InAl2BN4 [P-42m] (+1% uniaxial strain along [001]) was studied in DFT (PBEsol), where its elastic stiffness coefficient c13 equals 149.0 GPa, its elastic stiffness coefficient c33 equals 312.9 GPa, its elastic stiffness coefficient c44 equals 154.0 GPa, its strain-induced change in total energy equals 0.628 meV/atom, its σ_uniaxial (tensile > 0) equals 2.129 GPa and its ν_H equals 0.263.
NiRuAl2 [P4/mmm] was studied in DFT (PBEsol), where its elastic stiffness coefficient c13 equals 126.3 GPa, its elastic stiffness coefficient c33 equals 336.2 GPa, its elastic stiffness coefficient c44 equals 116.4 GPa, its intraband plasma frequency ω_p (isotropic average) equals 5.005 eV, its Drude ħω_p (ab-plane component) equals 5.221 eV and its ħω_p,c equals 4.543 eV.
Ir2CuAl [P4/mmm] was studied in DFT-LDA, where its elastic stiffness coefficient c13 equals 223.1 GPa, its elastic stiffness coefficient c33 equals 374.2 GPa, its elastic stiffness coefficient c44 equals 160.9 GPa, its ν_H equals 0.320, its isotropic aggregate V_P equals 5.234 km/s and its speed of sound (shear waves, polycrystal) equals 2.691 km/s.
TiAgGa2 [P4/mmm] was studied in DFT (PBEsol), where its elastic stiffness coefficient c13 equals 93.26 GPa, its elastic stiffness coefficient c33 equals 176.9 GPa, its elastic stiffness coefficient c44 equals 64.69 GPa, its intraband plasma frequency ω_p (isotropic average) equals 4.550 eV, its Drude ħω_p (ab-plane component) equals 4.133 eV and its ħω_p,c equals 5.286 eV.
Within DFT (PBEsol), AlB2-type NbB2 (external pressure of 6 GPa) is found to have an elastic stiffness coefficient c13 of 215.4 GPa, an elastic stiffness coefficient c33 of 497.6 GPa, an elastic stiffness coefficient c44 of 257.4 GPa, a ν_H of 0.212, an isotropic aggregate V_P of 9.471 km/s and a speed of sound (shear waves, polycrystal) of 5.725 km/s.
Within DFT (PBE), hcp Mg [P63/mmc] is found to have an elastic stiffness coefficient c13 of 22.43 GPa, an elastic stiffness coefficient c33 of 70.52 GPa, an elastic stiffness coefficient c44 of 22.67 GPa, a ν_H of 0.259, an isotropic aggregate V_P of 6.200 km/s and a speed of sound (shear waves, polycrystal) of 3.537 km/s. As measured, it has a C13 of 21.68 GPa (hcp, 80 K), a C33 of 61.7 GPa (experimental value quoted from the AIP Handbook), a C44 of 16.5 GPa (single crystal), a Poisson's ratio of 0.291 (293 K, isotropic aggregate), a longitudinal speed of sound of 5823 m/s (293 K) and a transverse speed of sound of 3050 m/s (mean value).
NiAs-type PtSb was studied in DFT (PBEsol), where its elastic stiffness coefficient c13 equals 103.7 GPa, its elastic stiffness coefficient c33 equals 260.6 GPa, its elastic stiffness coefficient c44 equals 29.60 GPa, its intraband plasma frequency ω_p (isotropic average) equals 6.479 eV, its Drude ħω_p (ab-plane component) equals 6.590 eV and its ħω_p,c equals 6.252 eV.
Within DFT (PBEsol), TaAs2 [I4/mmm] is found to have an elastic stiffness coefficient c13 of 89.71 GPa, an elastic stiffness coefficient c33 of 284.6 GPa, an elastic stiffness coefficient c44 of 77.01 GPa, an intraband plasma frequency ω_p (isotropic average) of 8.287 eV, a Drude ħω_p (ab-plane component) of 8.400 eV and a ħω_p,c of 8.058 eV.
B2NP [P-4m2] (-1% biaxial strain in the (001) plane) was studied in DFT (PBEsol), where its elastic stiffness coefficient c13 equals 131.9 GPa, its elastic stiffness coefficient c33 equals 501.0 GPa, its elastic stiffness coefficient c44 equals 247.3 GPa, its strain-induced change in total energy equals 2.796 meV/atom, its mean in-plane stress σ_∥ (positive = tensile) equals -5.273 GPa and its ν_H equals 0.162.
Within DFT (PBE), RuCoSi2 [P4/mmm] is found to have an elastic stiffness coefficient c13 of 152.7 GPa, an elastic stiffness coefficient c33 of 399.4 GPa, an elastic stiffness coefficient c44 of 65.83 GPa, a ν_H of 0.350, an isotropic aggregate V_P of 6.640 km/s and a speed of sound (shear waves, polycrystal) of 3.186 km/s.
NiAs-type TiAs [P63/mmc] was studied in DFT (PBEsol), where its elastic stiffness coefficient c13 equals 116.0 GPa, its elastic stiffness coefficient c33 equals 209.8 GPa, its elastic stiffness coefficient c44 equals 126.7 GPa, its ν_H equals 0.271, its isotropic aggregate V_P equals 6.063 km/s and its speed of sound (shear waves, polycrystal) equals 3.399 km/s.
stishovite (SiO2) (external pressure of 2 GPa) was studied in DFT (PBEsol), where its elastic stiffness coefficient c13 equals 191.6 GPa, its elastic stiffness coefficient c33 equals 726.5 GPa, its elastic stiffness coefficient c44 equals 243.5 GPa, its ν_H equals 0.215, its isotropic aggregate V_P equals 11.73 km/s and its speed of sound (shear waves, polycrystal) equals 7.068 km/s. In the lab, SiO2 (P42/mnm) at ambient pressure shows a Poisson's ratio of 0.217 (single crystal, Hill average of measured single-crystal constants). In the lab, SiO2 (stishovite (rutile structure), P42/mnm) at ambient pressure shows a C13 of 203 GPa (298 K), a C33 of 776 GPa (298 K) and a C44 of 252 GPa (298 K). In the lab, SiO2 (stishovite, P42/mnm) at ambient pressure shows a longitudinal speed of sound of 11.78 km/s (polycrystal, 298 K, ultrasonic interferometry) and a transverse speed of sound of 7.12 km/s (polycrystal, 298 K, ultrasonic interferometry).
Within r2SCAN meta-GGA, TiNbCN [P4/mmm] is found to have an elastic stiffness coefficient c13 of 131.6 GPa, an elastic stiffness coefficient c33 of 656.5 GPa, an elastic stiffness coefficient c44 of 177.3 GPa, an intraband plasma frequency ω_p (isotropic average) of 7.474 eV, a Drude ħω_p (ab-plane component) of 7.423 eV and a ħω_p,c of 7.574 eV.
Within DFT (PBE), TiTaW2 [P4/mmm] is found to have an elastic stiffness coefficient c13 of 178.4 GPa, an elastic stiffness coefficient c33 of 300.9 GPa, an elastic stiffness coefficient c44 of 67.98 GPa, a ν_H of 0.363, an isotropic aggregate V_P of 4.529 km/s and a speed of sound (shear waves, polycrystal) of 2.100 km/s.
Cd2STe [R-3m] was studied in DFT (PBEsol), where its elastic stiffness coefficient c13 equals 52.08 GPa, its elastic stiffness coefficient c33 equals 100.2 GPa, its elastic stiffness coefficient c44 equals 32.57 GPa, its ν_H equals 0.328, its isotropic aggregate V_P equals 3.867 km/s and its speed of sound (shear waves, polycrystal) equals 1.957 km/s.
TiAl3-type NbGa3 was studied in DFT (PBEsol), where its elastic stiffness coefficient c13 equals 58.15 GPa, its elastic stiffness coefficient c33 equals 275.9 GPa, its elastic stiffness coefficient c44 equals 88.12 GPa, its ν_H equals 0.214, its isotropic aggregate V_P equals 5.753 km/s and its speed of sound (shear waves, polycrystal) equals 3.470 km/s.